DFT results

## LiCa3N (lithium calcium nitride) [Pm-3m]
r²SCAN results
formation energy: -0.47 eV/atom

## Sc2ZrTe3 (scandium zirconium telluride) [P63/mmc]
r²SCAN results
formation energy: -1.08 eV/atom

## HgAsO3 [P-31m]
r²SCAN+rVV10 results
formation energy: -1.09 eV/atom

## Al2Se3 (aluminum selenide) [Cc]
r²SCAN+rVV10 results
formation energy: -0.99 eV/atom
observed: formation enthalpy = -569 kJ/mol (298 K, thermochemical tables)

## Cs2MgBr4 (cesium magnesium bromide) [Pnma]
r²SCAN results
formation energy: -1.94 eV/atom

## ZnLiSiPN4 [Pc]
r²SCAN+rVV10 results
formation energy: -1.03 eV/atom

## ZrSnTe (zirconium tin telluride) [P4/nmm]
r²SCAN results
formation energy: -0.78 eV/atom

## BeLi2PCl [P4/nmm]
r²SCAN results
formation energy: -1.21 eV/atom

## intermetallic CaCuZn [P-6m2], no spin
r²SCAN results
formation energy: -0.19 eV/atom

## Ge2P2Se6 [R-3]
r²SCAN+rVV10 results
formation energy: -0.15 eV/atom

## Li2ZrP2 (lithium zirconium phosphide) [P-3m1]
r²SCAN results
formation energy: -1.09 eV/atom

## LuPtSi (lutetium platinum silicide) [P-6m2]
GGA-PBEsol results
formation energy: -1.16 eV/atom

## GePN3 [Cc]
r²SCAN results
formation energy: -0.27 eV/atom

## intermetallic LiIrPtAl [F-43m]
GGA-PBEsol results
formation energy: -0.76 eV/atom

## CsHgAs (cesium mercury arsenide) [C2/m]
r²SCAN results
formation energy: -0.36 eV/atom

## Ga2ZnGeN4 [I-42m]
r²SCAN results
formation energy: -0.49 eV/atom